PBE+D3(BJ) predicts that Al2SeS (P-6m2) (in the Ga2SeS lattice) has a computed Eg of 1.09 eV.

GGA-PBEsol gives RbCl (P63/mmc) a computed Eg of 4.64 eV. In experiments on RbCl (rocksalt, Fm-3m), the band gap is 8.2 eV (80 K, direct, Γ15(3/2)-Γ1 interband threshold, optical absorption).

GW (G0W0 from PBE) gives CsLiWO4 (F-43m) a computed Eg of 6.42 eV.

HSE06@PBE gives Zn2MgO3 (Imm2) (sheared by +5.4% between the [001] and [100] axes) a computed Eg of 3.06 eV. Measurements on Zn2MgO3 (alloy, P63mc) find a band gap of 3.99 eV (film, optical transmission).